MS2 predicts that Pb2CGe (space group P-4m2) has a DOS at the Fermi level of 0.312 states/eV per atom and an average Fermi velocity of 3.920 10⁵ m/s.
GGA-PBEsol predicts that Fe2GaN (space group P21) (+3% biaxial strain in the (010) plane) has a DOS near EF (about ±0.2 eV) of 0.623 states/eV per atom, a spin polarization near EF of -47.82 %, a largest atomic spin magnetic moment of 1.718 μ_B, a strain energy of 13.91 meV/atom and an average in-plane stress (tensile positive) of 6.268 GPa.
Measurements on CdTe (F-43m) find a shear modulus of 14.2 GPa, a Young's modulus of 37.3 GPa, a Poisson's ratio of 0.4, a longitudinal speed of sound of 3.08 km/s and a transverse speed of sound of 1.7 km/s (zincblende, 300 K). GGA-PBE predicts that cadmium(II) telluride has a G_Hill of 13.16 GPa, a VRH Young's modulus of 35.16 GPa, an energy difference ΔE with respect to the wurtzite phase of -2.04 meV/atom, a Hill-averaged Poisson ratio of 0.336, an isotropic aggregate VP of 3.128 km s⁻¹ and a polycrystalline transverse sound velocity of 1.554 km s⁻¹.
GGA-PBE predicts that Ba2ZrTiO6 (space group P4/mmm) (+3% biaxial strain in the (100) plane) has a volume of 14.7 Å^3/atom.
PBE+U gives AgMnTaO4 (space group P4322) a net magnetic moment μ of 0.00 μ_B/atom.
GGA-PBE predicts that Ga3P2As (space group I-4m2) (with the lattice vectors of In3P2As) has a B0 of 18 GPa.
GGA-PBEsol predicts that a free-standing 2D crystal of SnGeBi4Te8 has a computed direct band gap of 0.940 eV.
HSE gives YBiH2O4 (space group Pm) a computed direct band gap of 4.351 eV.
GGA-PBE predicts that VZr2CN2 (space group P3m1) (with the lattice vectors of HfZr2CN2) has a DOS near EF (about ±0.2 eV) of 0.490 states/eV per atom, a Drude plasma energy ħω_p averaged over directions of 3.831 eV, a free-carrier plasma energy in the ab plane of 4.246 eV, a c-axis Drude plasma frequency of 2.823 eV, a (ρλ)_avg over directions of 12.54 10⁻¹⁶ Ω m² and a basal-plane ρλ of 10.15 10⁻¹⁶ Ω m².
GGA-PBE gives FeNiGe2 (space group Pmc2_1) (biaxially strained by -1.5% in the (001) plane) a DOS near EF (about ±0.2 eV) of 0.742 states/eV per atom, a spin polarization near EF of -52.14 %, a largest atomic spin magnetic moment of 1.205 μ_B, a strain energy of 3.049 meV/atom and an average in-plane stress (tensile positive) of -2.348 GPa.
PBE+D3 predicts that SnCuO2 (space group P4mm) has a DOS near EF (about ±0.2 eV) of 0.330 states/eV per atom and an average Fermi velocity of 4.032 10⁵ m/s.
GGA-PBEsol predicts that HfMo5CN5 (space group P3m1) (-0.75% biaxial strain in the (0001) plane) has a DOS near EF (about ±0.4 eV) of 0.408 states/eV per atom.
HSE gives Pb2ZrHfO6 (space group P4/mmm) a computed direct band gap of 3.507 eV.
PBE+D3(BJ) gives Li6MgO4 (space group P6_3mc) a hole effective mass (harmonic mean over directions) of 1.484 mₑ.
PET-OMat-S (machine-learned potential) predicts that HfZr2N3 (space group P2_1/m) (+1% [100] uniaxial strain) has a volume of 12.0 Å^3/atom.
DFT-LDA predicts that Sn3Si3C4Ge2 (space group P3m1) (remark: doubtful: it includes the strain energy of another functional's geometry) has a heat of formation of 0.46 eV per atom.
PET-OMat-S (machine-learned potential) predicts that Co2Ni2Pd (space group R-3m) has a heat of formation of 0.08 eV per atom.
GGA-PBE predicts that cubic CaZrO3 (space group Pm-3m) (remark: without LO-TO splitting) has a highest phonon wavenumber at q = 0 (without LO–TO splitting) of 582 cm^-1.
MACE-MPA-0 (machine-learned potential) gives InGa2AlO6 (space group R3) (-0.5% biaxial strain in the (0001) plane) a strain energy of 0.640 meV/atom and an average in-plane stress (tensile positive) of -2.037 GPa.
In experiments on Ba (Im-3m), the bulk modulus is 9.575 GPa (bcc, adiabatic). GGA-PBEsol predicts that Ba (space group Im-3m) has a B0 of 9 GPa.
PBE+SOC predicts that tetragonal tungstia (space group P4/nmm) (biaxially strained by -1.5% in the (100) plane) (remark: doubtful: it includes the strain energy of another functional's geometry) has a strain energy of 11.93 meV/atom.
GW (G0W0 from PBE) gives In2SeS (space group P-6m2) (biaxially strained by +1.5% in the (0001) plane) a computed bandgap of 0.76 eV.
GGA-PBE gives Zr4CN3 (space group Cmmm) a volume of 12.4 Å^3/atom.
Experimentally, unstrained Li2MnSiO4 (Pmn21) has a volume of 10.52 Å³/atom (295 K, diffraction). GGA-PBEsol predicts that dilithium manganese silicate (space group Fmm2) (biaxially strained by -0.5% in the (100) plane) has a volume of 10.3 Å^3/atom.